Computed values

Rb2NbOF5 (I4mm) by HSE06 hybrid DFT -> calculated Eg (direct) 6.50 eV, calculated band gap in the presence of spin-orbit coupling 6.46 eV
SrCa2SnTe4 (P2/m) by HSE06 hybrid DFT -> calculated Eg (direct) 2.28 eV, calculated band gap in the presence of spin-orbit coupling 2.14 eV, calculated smallest direct gap including spin–orbit coupling (SOC) 2.16 eV
GeO2 (Pna2_1) by HSE06 hybrid DFT -> calculated Eg (direct) 5.78 eV, calculated band gap in the presence of spin-orbit coupling 5.66 eV; vs expt.: GeO2 (rutile, P42/mnm): optical gap = 5.35 eV (direct-allowed transition), band gap = 4.68 eV (10 K, optical absorption)
ZnZr(SO4)3 (R3c) by r2SCAN meta-GGA -> calculated Eg (direct) 4.67 eV
Tl2CuAsO4 (P2_1) by r2SCAN meta-GGA -> calculated Eg (direct) 2.29 eV, calculated band gap in the presence of spin-orbit coupling 1.83 eV
BNH3F3 (Pbca) by HSE06 hybrid DFT -> calculated Eg (direct) 10.09 eV, calculated band gap in the presence of spin-orbit coupling 10.09 eV
Ra2Cu2NpS5 (C2/m) by HSE06 hybrid DFT -> calculated Eg (direct) 1.85 eV
Y3AmS6 (P2_1/m) by HSE06 hybrid DFT -> calculated Eg (direct) 1.23 eV
Pb4ScSb3O13 (R3m) by HSE06 hybrid DFT -> calculated Eg (direct) 3.13 eV, calculated band gap in the presence of spin-orbit coupling 2.31 eV, calculated smallest direct gap including spin–orbit coupling (SOC) 3.00 eV
Sr2CuNSe (P4/mmm) by r2SCAN meta-GGA -> calculated Eg (direct) 0.85 eV
BiAlO3 (C2/c) by HSE06 hybrid DFT -> calculated Eg (direct) 3.48 eV, calculated band gap in the presence of spin-orbit coupling 3.03 eV, calculated smallest direct gap including spin–orbit coupling (SOC) 3.07 eV
Tl3TbAc2Te6 (C2/m) by HSE06 hybrid DFT (remark: 4f levels left out) -> calculated Eg (direct) 2.04 eV, calculated band gap in the presence of spin-orbit coupling 1.34 eV, calculated smallest direct gap including spin–orbit coupling (SOC) 1.82 eV